Formula  Symmetry  Case  Method  Remark  Result  experiment
NbFe2Co8  No. 12  [010], [100] shear strain component = +3.6%  DFT (PBEsol)  -  total magnetic moment per atom 1.28 μB per atom  -
CoNi3Fe2  No. 156  -  MACE-MPA-0 (machine-learned potential)  -  lowest optical phonon frequency at Γ (imaginary shown as negative) 67.57 cm^-1  -
Ca3GeO  No. 74  uniaxial [010] strain of +2.25%  HSE06 hybrid DFT  -  cell volume per atom 21.3 Å^3/atom  unstrained Ca3GeO (Pm-3m): volume 21.14 Å³/atom (diffraction)
AuIn3As2S2  P-4m2  -  TPSSh  doubtful: the run may have ended in a false, metastable or unconverged electronic or spin state  calculated minimum direct band gap 0.275 eV  -
K2TaBiSe6  No. 146  -  v2-sregTM  doubtful: the cells may differ in a second way, such as a distortion that only some of them made, so their differences needn't come from the stated change  D(E) averaged from about 0.2 eV below to about 0.2 eV above EF 0.583 states/eV per atom  -
Ti3Te4  No. 148  -2% equibiaxial strain in (0001)  HISS+SOC  -  energy relative to the unstrained structure 3.196 meV per atom; ⟨σ∥⟩ (tension positive) -0.900 GPa  -
BiSbSe3  No. 9  -  MACE-MPA-0 (machine-learned potential)  doubtful: it relaxed to a cell whose proportions differ from the given one's by over 8%  lowest optical phonon frequency at Γ (imaginary shown as negative) 33.82 cm^-1  -
LiIn5S4Se4  P-42m  +1% uniaxial strain along [110]  r2SCAN meta-GGA  doubtful  directionally averaged hole effective mass (harmonic mean) 0.551 m0  -
LiLa2AuO2S2  P-4m2  -  DFT (PBEsol)  -  elastic stiffness coefficient c13 57.15 GPa; elastic stiffness coefficient c33 103.3 GPa; elastic stiffness coefficient c44 29.06 GPa; Poisson's ratio (Hill) 0.304; vL (polycrystal) 4.370 km/s; isotropic aggregate VS 2.317 km/s  -
PuGe3  No. 221  -  r2SCAN meta-GGA  not the ground state  ΔEf -0.43 eV per atom  -
Sc2ZrPd  P4/mmm  -1% biaxial strain in the (001) plane  r2SCAN meta-GGA  -  out-of-plane strain normal to (001) 1.253 %  -
Ru3GaGe2  No. 191  -  DFT (PBEsol)  without LO-TO splitting  maximum zone-center phonon frequency (no LO-TO splitting) 290 cm^-1  -